{"formula": "AcLi2BS4", "sg": "I-42m, No. 121", "xc": "r²SCAN+D3(BJ)-ATM", "hole mass (harmonic mean over directions) [m_e]": 0.777}
{"formula": "ScSb5Se3Te6", "sg": "P1, No. 1", "case": "Sc_Sb^{0} (site 2 of 5), 30 atoms/cell", "xc": "GW (G₀W₀@PBEsol)", "calculated widest gap near the Fermi level [eV]": 0.959, "calculated gap between filled and empty levels [eV]": 0.959}
{"formula": "SnTiHfS6", "sg": "R3, No. 146", "case": "freestanding sheet, 1L", "xc": "LDA", "mean electron mass [m_e]": 0.51}
{"formula": "VNbTa2N4", "sg": "P-6m2, No. 187", "case": "(11-20) face, d_slab = 5.8 Å", "xc": "r²SCAN", "net moment [μB/atom]": 0.05}
{"formula": "TaSe2H", "sg": "R3m, No. 160", "case": "V_Se^{0} (site 2 of 2), 28-atom simulation cell, with respect to the elemental phases", "xc": "rev-vdW-DF2", "defect formation energy [eV]": 2.64}
{"formula": "Hg2Yb", "sg": "P6/mmm, No. 191", "case": "Ta_Yb, substituted fraction x = 1/12", "xc": "GGA-PBEsol", "substitution energy [eV]": 3.57}
{"formula": "CaSrSi4", "sg": "I-4m2, No. 119", "case": "(100) face, d_slab = 10.8 Å", "xc": "v2-sregTM", "work function [eV]": 3.38}
{"formula": "CaSrGe4O10", "sg": "P1, No. 1", "xc": "evGW0@r²SCAN", "median energy of the optical transitions [eV]": 12.70}
{"formula": "AlNiRhMn", "sg": "F-43m, No. 216", "case": "(110) face, d_slab = 8.3 Å", "xc": "TM", "density of states within about 0.2 eV of the Fermi level [states/eV per atom]": 0.513, "spin polarisation near the Fermi level [%]": -15.18, "largest spin moment on one atom [μB]": 3.822}
{"formula": "AlFe4W", "sg": "F-43m, No. 216", "case": "Zn_Al, substituted fraction x = 1/4", "xc": "r²SCAN", "density of states within about 0.4 eV of the Fermi level [states/eV per atom]": 0.601, "spin polarisation near the Fermi level [%]": 20.02, "net spin moment of the cell [μB]": 33.05, "largest spin moment on one atom [μB]": 2.390}
{"formula": "Ni2Co5Mn3", "sg": "P4/mmm, No. 123", "case": "(110) face, d_slab = 6.9 Å", "xc": "HSE06", "remark": "not the ground state", "net moment [μB/atom]": 2.35}
{"formula": "tetragonal perovskite SnTiO3", "sg": "P4mm", "xc": "DD-r²SCANH", "calculated widest gap near the Fermi level [eV]": 2.574, "calculated gap between filled and empty levels [eV]": 2.574, "experimental value": "SnTiO3 (R-3): band gap = 1.82 eV (powder, diffuse reflectance)"}
{"formula": "Cu5Pt4Co", "sg": "P-1, No. 2", "case": "(001) face, d_slab = 11.3 Å", "xc": "HSE06", "density of states within about 0.2 eV of the Fermi level [states/eV per atom]": 0.276, "spin polarisation near the Fermi level [%]": -11.92, "largest spin moment on one atom [μB]": 2.498}
{"formula": "MnCa2Br6", "sg": "C2/m, No. 12", "case": "freestanding sheet, 1L", "xc": "LDA+U", "net moment [μB/atom]": 0.56}
{"formula": "Ga2Au2Sb", "sg": "P63/mmc, No. 194", "xc": "GGA-PBEsol", "volume [Å³/atom]": 20.6}
{"formula": "Sc2Te3", "sg": "R-3", "case": "(11-20) surface, 3.5 Å film", "xc": "HSE06", "surface energy [J/m2]": 0.60}